Simulation summary

magnesium metagermanate ilmenite was studied in GGA-PBEsol, where its enthalpy of formation equals -2.2 eV/atom. Experiment gives MgGeO3 (phase not stated) a formation enthalpy of -2.5046 eV/atom (298 K).
Within r²SCAN, CuHg₂GaS₄ in I4̄, tetragonal is found to have an enthalpy of formation of -0.5 eV/atom.
Within MACE-MPA-0+D3(BJ) (machine-learned potential), SnZr2Se3S3 in P1 is found to have an enthalpy of formation of -1.1 eV/atom.
BaTiP2S8 in P-3 was studied in GGA-PBEsol, where its enthalpy of formation equals -0.9 eV/atom.
Within GGA-PBEsol, NiAs-type magnesium selenide is found to have an enthalpy of formation of -1.3 eV/atom. When MgSe (NaCl type (B1), Fm-3m) is measured, the formation enthalpy is -272 kJ/mol (298 K).
A15 Mo₃Ga was studied in SCAN, where its enthalpy of formation equals -0.2 eV/atom. In the lab, Mo3Ga (Pm-3n) shows a formation enthalpy of -0.172 eV/atom (powder, high-temperature direct synthesis calorimetry).
Within HSE, MgVN2 in R-3m is found to have an enthalpy of formation of -1.0 eV/atom.
Within PET-OMat-S (machine-learned potential), Ga2Al2PSb3 in Amm2 is found to have an enthalpy of formation of -0.2 eV/atom.
Within PET-OMat-S (machine-learned potential), Au₄AgIn in C2/m, monoclinic is found to have an enthalpy of formation of -0.1 eV/atom.
TiRuPdPt in Pmmm, orthorhombic was studied in r²SCAN, where its enthalpy of formation equals -0.6 eV/atom.
Ti₂TaPb in P4/mmm, tetragonal was studied in r²SCAN, where its enthalpy of formation equals -0.1 eV/atom.
Within r²SCAN, Hf2AlN MAX phase in P63/mmc is found to have an enthalpy of formation of -1.2 eV/atom.